formula	space group	system	measured	method	volume [Å³ per atom]
orthorhombic SnSiGe2	Pmm2	at a pressure of 4.5 GPa	-	GFN1-xTB (tight binding)	24.2
Li2BaCaAs2	P-3m1	-	-	DFT (PBEsol)	23.1
tetragonal MgY2ScN	P4/mmm	-	-	vdW-DF-C09	21.0
half-Heusler ScPtSb	F-43m	-1% (110) biaxial strain	-	SCAN+rVV10	20.5
hexagonal ScAgSi	P-6m2	-	-	vdW-DF3-opt1	17.1
CaSnS3	Pnma	-	-	vdW-DF2	24.6
orthorhombic GaAlB2N4	Amm2	-0.75% (001) biaxial strain	-	optB86b-vdW	8.2
orthorhombic Lu2S2Te	Immm	-	-	PET-OMat-S (machine-learned potential)	28.4
cubic CaZrF6	-	+2.4% (001) biaxial strain	-	DFT (PBEsol)	20.1
orthorhombic Rb2K2SeS	Pmn21	+1% (010) biaxial strain	-	PET-OMat-S (machine-learned potential)	36.0
orthorhombic Pd4AuCuSn2	Amm2	-	-	r2SCAN+rVV10	15.9
rhombohedral SnHfO3	R3m	-1.5% (0001) biaxial strain	-	DFT (PBEsol)	13.9
cubic Ni6Cu2C	Fm-3m	-	-	MS-PBEl	10.3
trigonal SnCd2SSe2	P3m1	-	-	PET-MAD-S 1.6 (machine-learned potential)	23.4
orthorhombic MgZnSSe	Pmm2	+2% (001) biaxial strain	-	LAK	23.6
cubic Rb2KRhF6	Fm-3m	-	volume 17.48 Å³/atom (diffraction)	DFT-LDA	16.2
Zn2Cd2STe3	C2	-	-	r2SCAN meta-GGA	29.1
trigonal SrLaAg2Ga2	P-3m1	-	-	HISS+SOC	25.5
rhombohedral GaAlPAs	R3m	-	-	r2SCAN meta-GGA	21.6
β-BeO	-	-	volume 6.97 Å³/atom (diffraction)	DFT-LDA	7.0
orthorhombic SrCaCd2	Amm2	-	-	PET-OMat-S (machine-learned potential)	33.2
rhombohedral HgZnTe2	R3m	-	-	M06-SX	31.8
In2GaP2Sb	I-4m2	-	-	r2SCAN meta-GGA	26.6
tetragonal AgIr7	P4/mmm	-	-	HSE12	14.3